First-principles data

compound	space group	case	functional	remark	result	expt.
Li3Y7Ge2S8	P1	-	an optimally tuned hybrid with spin-orbit coupling	-	theoretical bandgap energy 0.66 eV	-
Cd2ZnGaSbTe3	Pmn21	-	r²SCAN+rVV10	-	magnetic moment per atom 0.00 μB per atom	-
AlB12C6N10	Amm2	-	HSE	-	theoretical bandgap energy 0.00 eV	-
Ti4CuAu3	P4mm	-	r²SCAN	-	V/N 16.2 Å³ per atom	-
PbCdTeO6	P312	atoms: as cut	G₀W₀@r²SCAN	-	theoretical fundamental band gap from G₀W₀ 2.44 eV	-
BaSrCuScO3Te(001) surface	P4/nmm	-	r²SCAN+rVV10	-	ionisation energy I at the semilocal level 1.78 eV; electron affinity (semilocal DFT) 0.21 eV	-
EuHg23Cd8S32	P-42m	-	HSE	-	theoretical bandgap energy 0.15 eV	-
Tb2Te2S	R-3m	-	HSE06+D3	4f moments left out	magnetic moment per atom 0.00 μB per atom	-
La2MgO4(100) surface	Pbam	-	r²SCAN	-	surface energy σ 0.69 J/m2	-
Sc2SiO5	P-1	-	HSE	-	formation energy -3.43 eV per atom	-
TaW3	Cmcm	-	r²SCAN	-	V/N 16.3 Å³ per atom	-
Hf2Al	P63/mmc	point defect v_Hf[0]	r²SCAN	-	net magnetic moment of the vacancy supercell relative to the pristine supercell 0.00 μB	-
TlGd4Al3Ta2O16	Cc	-	r²SCAN+rVV10	the magnetic order is undecided	maximum on-site magnetic moment 6.86 μB; magnetisation μ_0M 0.00 T; energy by which FM order is favored over the best competing order -2 meV per magnetic atom	-
Ba2LuGaSnO3(100) surface	P4/nmm	-	r²SCAN	-	WF 2.47 eV	-
La2NS(10-17) surface	R-3m	-	r²SCAN	-	surface energy σ 0.90 J/m2	-
chalcopyrite AgGaSe2	I-42d	-	r²SCAN	-	ρ 5.60 g/cm^3; decomposition energy ΔE_d (compound minus competing phases) -39 meV atom⁻¹; cohesive energy 3.23 eV per atom	density = 5.71 g/cm³ (single crystal), cohesive energy = 3.651 eV per atom (mass spectrometry)
KIr2HgPb5	I4/mcm	face: (0 0 1)	a learned potential, on slabs that it relaxed and DFT didn't	-	area-weighted surface energy of the Wulff shape (MLIP-relaxed slabs, no DFT relaxation) 0.45 J/m2; percentage area of the dominant form in the equilibrium habit, from slabs optimised with a machine-learned interatomic potential and not DFT 24 %; flatness of the Wulff polyhedron based on surface slabs relaxed only with a machine-learned force field 1.37; elongation of the equilibrium crystal shape from slabs relaxed with a machine-learned potential rather than DFT 1; ECS sphericity from MLFF-relaxed slabs without DFT relaxation 0.93; area fraction of {001} facets in the Wulff shape (MLIP-relaxed slabs, no DFT relaxation) 22 %	-
NdCu16Zn7AlGe7S32	Cm	-	B3LYP	4f moments left out	magnetic moment per atom 0.00 μB per atom	-
NdVO3	Pnma	-	r²SCAN	-	V/N 11.8 Å³ per atom	NdVO3 (Pm-3m): volume = 11.77 Å³/atom (diffraction)
Li8Cd4InSn2SbTe16	P-4	-	HSE	-	theoretical bandgap energy 0.96 eV	-
ScPtAl	Pnma	-	HSEsol	-	V/N 17.1 Å³ per atom	-
BeSnF6	R-3	-	r²SCAN	-	V/N 11.0 Å³ per atom	-
MgTiN2(010) surface	Pnma	-	r²SCAN	on (010), C next to Ti, H to N and Ti	r2SCAN CH4(g) dissociative chemisorption barrier 1.27 eV; r2SCAN CH4* dissociation barrier 1.37 eV; r2SCAN transition-state energy for CH4 dissociation 1.27 eV	-
orthorhombic Ag8GeS6	-	-	HSE	-	theoretical minimum direct energy gap 1.53 eV; theoretical fundamental gap including spin–orbit effects 1.51 eV; ρ 6.05 g/cm^3; decomposition energy ΔE_d (compound minus competing phases) -17 meV atom⁻¹	band gap = 1.39 eV (single crystal, photocurrent quantum yield spectra), density = 6.27 g/cm³ (argyrodite, natural mineral, Bolivia)
CaTiN2(011) surface	Pmmn	-	r²SCAN	-	surface energy σ 1.35 J/m2	-
Pt10As3Te17(001) surface	Cm	-	RPBE	-	DFT-RPBE adsorption energy E_ads of H 0.07 eV	-
monoclinic double perovskite Sr2YNbO6	-	-	PBEsol, with faces that a learned potential relaxed and DFT didn't	-	formation energy of a 5 nm nanoparticle from MLIP-relaxed slabs (no DFT relaxation) -3.044 eV per atom	-
GeTe	Pnma	-	r²SCAN+rVV10	-	shear modulus G 14 GPa; tensile modulus 36 GPa	GeTe (R3m): shear modulus = 20 GPa (resonant ultrasound spectroscopy at room temperature); GeTe (rhombohedral, R3m): Young's modulus = 58.5 GPa (ceramic, 300 K, derived from ultrasonic sound velocities)
GdBi3O6	P-4	-	r²SCAN	the magnetic order is undecided	maximum on-site magnetic moment 6.82 μB; magnetisation μ_0M 0.00 T; energy by which FM order is favored over the best competing order 0.0 meV per magnetic atom	-
MgIn10Se8S8	R-3m	-	r²SCAN+rVV10	-	formation energy -0.77 eV per atom	-
La2NiHfO6	P21/c	-	r²SCAN+U+rVV10	-	maximum on-site magnetic moment 1.71 μB; magnetisation μ_0M 0.00 T; energy by which FM order is favored over the best competing order -4 meV per magnetic atom	-
zincblende CdTe	-	-	r²SCAN	-	ρ 5.65 g/cm^3; decomposition energy ΔE_d (compound minus competing phases) -333 meV atom⁻¹; cohesive energy 2.24 eV per atom	density = 5.86 g/cm³ (300 K), cohesive energy = 96 kcal/mol (four-coordinate structure)